Q: What does HSE06+D3(BJ)-ATM give for a 2D sheet of InS (in-plane uniaxial ε = +0.8%, ⊥ shortest lattice translation)?
A: The calculated band gap Eg is 2.79 eV.

Task: estimate the MACE-MPA-0 (machine-learned potential) result for GaAl3O6 (R3) (+1.5% biaxial strain in the (0001) plane) (remark: without LO-TO splitting).
Answer: highest Γ-point phonon frequency 687 1/cm

Task: estimate the DFT-PBE result for Ca4ZnBi (P4mm).
Answer: volume per atom 32.8 Å³ per atom

Q: What does DFT (LDA) give for VWS2Se2 (P-3m1)?
A: The electronic DOS in a window of about ±0.4 eV centered on the Fermi energy is 0.334 states/eV per atom, the spin polarisation of the electronic states near the Fermi level is -6.33 % and the maximum site-projected spin moment is 0.644 μ_B.

When Re (P63/mmc) is measured, the volume is 14.71 Å³/atom (diffraction).
Q: What does DFT-PBEsol give for hcp Re (P63/mmc)?
A: The volume per atom is 14.6 Å³ per atom.

Q: What does DFT (LDA) give for double perovskite AgRb2SbCl6 (+2.4% equibiaxial strain in (111))?
A: The volume per atom is 28.0 Å³ per atom.

Task: estimate the B3LYP result for TiGeO4 (Cmmm) (-1.6% equibiaxial strain in (001)).
Answer: calculated band gap Eg 3.09 eV

Q: What does optB88-vdW give for CrFeBi2 (P-3m1) (on the lattice of CrFeSb2)?
A: The net magnetization is 0.68 μB/atom.

Q: What does DFT-PBE give for CaBa4O5 (I4/mmm) (-1.6% equibiaxial strain in (100))?
A: The hole effective mass (harmonic mean over directions) is 1.032 m₀, the strain energy is 4.416 meV atom⁻¹ and the mean in-plane stress σ∥ (positive = tensile) is -2.049 GPa.

Q: What does DFT-PBE give for PbPd2V (Fm-3m) (remark: not the ground state; doubtful)?
A: The formation energy per atom is -0.01 eV/atom.

Q: What does MS2 give for Mg4TeSeS2 (Cm)?
A: The formation energy per atom is -1.34 eV/atom.

Experiment gives SiO2 (phase not stated) a band gap of 8.8 eV (approximate value).
Q: What does GLLB-SC give for β-tridymite SiO2?
A: The calculated band gap Eg is 10.16 eV.